{"compound": "BaLaPSe", "space_group": "R3m, no. 160", "method": "DFT (PBEsol)", "remark": "without LO-TO splitting", "ω_max(Γ) [cm^-1]": 230}
{"compound": "P8Se11O", "space_group": "P1", "method": "r²SCAN+D3(BJ)", "atomic volume [Å³ per atom]": 24.4}
{"compound": "COTe", "space_group": "R3m, no. 160", "system": "under uniaxial strain of -1% in the [11-20] direction", "method": "vdW-DF-cx", "remark": "doubtful", "directionally averaged hole effective mass (harmonic mean) [m₀]": 1.520}
{"compound": "Ba2MnP2O8", "space_group": "C2/m, no. 12", "system": "(001)-plane biaxial strain: -0.8%", "method": "DFT (PBEsol)", "net magnetic moment μ [Bohr magnetons per atom]": 0.38}
{"compound": "Sr2Ir", "space_group": "C2/m, no. 12", "method": "HSE12s+SOC", "mean density of states in a window of roughly ±0.2 eV centred on EF [states/eV per atom]": 0.520, "relative energy E_rel (reference: Fm-3m structure) [meV/atom]": -85.30}
{"compound": "B3NAs2", "space_group": "P3m1, no. 156", "method": "DFT (PBEsol)", "mean density of states in a window of roughly ±0.4 eV centred on EF [states/eV per atom]": 0.045}
{"compound": "MoNi4", "space_group": "I4/m", "system": "+1% biaxial strain in the (110) plane", "method": "DFT (r2SCAN)", "mean density of states in a window of roughly ±0.2 eV centred on EF [states/eV per atom]": 1.000, "E_strained − E_unstrained [meV/atom]": 2.277, "⟨σ∥⟩ (tension positive) [GPa]": 3.295}
{"compound": "copper germanate", "space_group": "P21/c, no. 14", "method": "PET-OMAD-S (machine-learned potential)", "atomic volume [Å³ per atom]": 10.3, "observed": "CuGeO3 (Pmma): volume = 11.98 Å³/atom (diffraction)"}
{"compound": "NbSnSSe3", "space_group": "Cm", "method": "r²SCAN+rVV10", "calculated band gap Eg [eV]": 0.00}
{"compound": "RuAg", "space_group": "Pm-3m, no. 221", "method": "DFT (LDA)", "mean density of states in a window of roughly ±0.2 eV centred on EF [states/eV per atom]": 1.363, "mean Fermi velocity ⟨vF⟩ [10⁵ m/s]": 3.931}
{"compound": "Sn3PdNi12", "space_group": "P4/mmm", "method": "MACE-MPA-0 (machine-learned potential)", "atomic volume [Å³ per atom]": 12.7}
{"compound": "Zr3Ga4", "space_group": "Immm", "system": "-1% biaxial strain in the (001) plane", "method": "DFT (r2SCAN)", "atomic volume [Å³ per atom]": 18.3}
{"compound": "tetragonal Heusler MnRh2Sb", "method": "hybrid DFT (HSE06)", "net magnetic moment μ [Bohr magnetons per atom]": 1.18}
{"compound": "SnGeSc4S8", "space_group": "R3m, no. 160", "system": "cell parameters taken from SnGeSc4Se8", "method": "mBJ", "electron effective mass m* [m₀]": 1.71}
{"compound": "SnGe2SSe5", "space_group": "Cm, no. 8", "system": "(001)-plane biaxial strain: +1.6%", "method": "PET-OMat-S+D3(BJ) (machine-learned potential)", "atomic volume [Å³ per atom]": 23.4}
{"compound": "LaAu2AgGa2", "space_group": "P-3m1, no. 164", "method": "DFT (r2SCAN)", "calculated band gap Eg [eV]": 0.00}
{"compound": "Sr4PSbICl", "space_group": "P-1, no. 2", "system": "P-1 atomic arrangement", "method": "SevenNet-l3i5+D3(BJ) (machine-learned potential)", "bulk modulus B0 [GPa]": 29}
{"compound": "Hf4Mn", "space_group": "Ibam, no. 72", "system": "(001)-plane biaxial strain: +1%", "method": "AM05", "remark": "doubtful: the smearing may have much effect on the result", "mean density of states in a window of roughly ±0.2 eV centred on EF [states/eV per atom]": 1.281, "spin polarisation near the Fermi level [%]": -1.75, "highest spin moment of any atom [Bohr magnetons]": 0.454}
{"compound": "MgZn5S4Se2", "space_group": "P3m1, no. 156", "system": "P = 2 GPa", "method": "GW (G₀W₀@HSE06)", "calculated minimum direct band gap [eV]": 3.385}
{"compound": "ZrTa2Fe3", "space_group": "P4/mmm, no. 123", "system": "(001)-plane biaxial strain: +1.2%", "method": "PBEsol+DMFT", "maximum long-time d-shell magnetic moment in the paramagnetic phase [Bohr magnetons]": 0.689, "max. d-shell μ_inst [Bohr magnetons]": 1.809, "mass enhancement factor": 1.887}
{"compound": "AgAlSnS4", "space_group": "C2", "method": "DFT (PBEsol)", "directionally averaged hole effective mass (harmonic mean) [m₀]": 1.126}
{"compound": "MgMoN2", "space_group": "P63/mmc", "method": "DFT (LDA)", "calculated band gap Eg [eV]": 0.73}
{"compound": "Y4Ag2InGa", "space_group": "R-3m, no. 166", "method": "DFT (r2SCAN)", "atomic volume [Å³ per atom]": 24.4}
{"compound": "PdAu3Sn6", "space_group": "P3m1, no. 156", "method": "DFT (r2SCAN)", "atomic volume [Å³ per atom]": 23.7}